Calculated properties

Task: estimate the MS2 result for tetragonal Fe2B.
Answer: magnetization M 1.44 Bohr magnetons per atom
When it is measured, the saturation moment per atom is 1.27 μB (CuAl2 type).

Q: What does r2SCAN meta-GGA give for Cr3Si in Pm-3n (remark: in its own antiferromagnetic order)?
A: The magnetization M is 0.00 Bohr magnetons per atom.

Task: estimate the HSE06 hybrid DFT result for C40 NbSi2.
Answer: magnetization M 0.08 Bohr magnetons per atom

Q: What does HSEsol give for tetragonal lead manganese oxide (Pb2MnO4) in P-421c (remark: in its own antiferromagnetic order)?
A: The magnetization M is 0.00 Bohr magnetons per atom.

Task: estimate the rVV10 result for L12 FePd3.
Answer: magnetization M 1.07 Bohr magnetons per atom
In the lab, FePd3 (Pm-3m) shows a saturation moment per atom of 1.09 μB (Cu3Au type, 0 K, ordered state).

Task: estimate the revPBE+D3 result for Heusler Co2TiSn in Fm-3m.
Answer: magnetization M 0.50 Bohr magnetons per atom
Measurements on it find a saturation moment per atom of 0.5 μB (L2_1 Heusler).

Task: estimate the r2SCAN meta-GGA result for La4Cu6MnS10 in P-1 (remark: in its own antiferromagnetic order).
Answer: magnetization M 0.00 Bohr magnetons per atom

Q: What does PBE+D3 give for B20 FeGe in P213?
A: The magnetization M is 0.52 Bohr magnetons per atom.
When it is measured, the saturation moment per atom is 0.5 μB (B20, bulk, field-saturated helimagnet).

Q: What does optB86b-vdW give for CdI2-type TiTe2?
A: The magnetization M is 0.00 Bohr magnetons per atom.

Q: What does HSE06 hybrid DFT give for ferberite (FeWO4) in P2/c (remark: in its own antiferromagnetic order)?
A: The magnetization M is 0.00 Bohr magnetons per atom.

Q: What does HSEsol give for PrRu4P12 in Im-3 (remark: 4f moments left out)?
A: The magnetization M is 0.00 Bohr magnetons per atom.

Q: What does r2SCAN+U give for perovskite RbMnF3 in Pm-3m (remark: in its own antiferromagnetic order)?
A: The magnetization M is 0.00 Bohr magnetons per atom.

Task: estimate the r2SCAN meta-GGA result for Gd-211 (BaGd2CuO5) (remark: in its own antiferromagnetic order).
Answer: magnetization M 0.00 Bohr magnetons per atom

Q: What does vdW-DF-cx give for Co2TiSi in Fm-3m?
A: The magnetization M is 0.49 Bohr magnetons per atom.
When it is measured, the saturation moment per atom is 0.49 μB (L2_1).

Task: estimate the revPBE+D3 result for Cr2(SO4)3 in R-3 (remark: D3 may have made this false; in its own antiferromagnetic order).
Answer: magnetization M 0.00 Bohr magnetons per atom

Q: What does PBE0 give for rutile IrO2?
A: The magnetization M is 0.08 Bohr magnetons per atom.

Q: What does r2SCANh give for Heusler Ni2VSn in Fm-3m (remark: in its own antiferromagnetic order)?
A: The magnetization M is 0.00 Bohr magnetons per atom.

Task: estimate the rev-vdW-DF2 result for USi3 in Pm-3m.
Answer: magnetization M 0.00 Bohr magnetons per atom

Q: What does revPBE+D3 give for NaYbP2S6 in P-1?
A: The magnetization M is 0.09 Bohr magnetons per atom.

Q: What does r2SCAN0 give for orthorhombic iron aluminum silicide (Fe3Al2Si4) in Cmcm?
A: The magnetization M is 0.07 Bohr magnetons per atom.

Q: What does vdW-DF-cx give for β-pyrochlore CsOs2O6?
A: The magnetization M is 0.00 Bohr magnetons per atom.

Task: estimate the r2SCAN+D3 result for perovskite YTiO3 in Pnma.
Answer: magnetization M 0.20 Bohr magnetons per atom
As measured, YTiO3 (Pnma) has a saturation moment per atom of 0.166 μB (single crystal).

Q: What does RPBE give for EuVO4 in I41/amd?
A: The magnetization M is 1.00 Bohr magnetons per atom.

Q: What does PBE+U give for BiMnO3 in C2/c?
A: The magnetization M is 0.80 Bohr magnetons per atom.
In the lab, it shows a saturation moment per atom of 0.784 μB (monoclinic distorted perovskite, magnetization).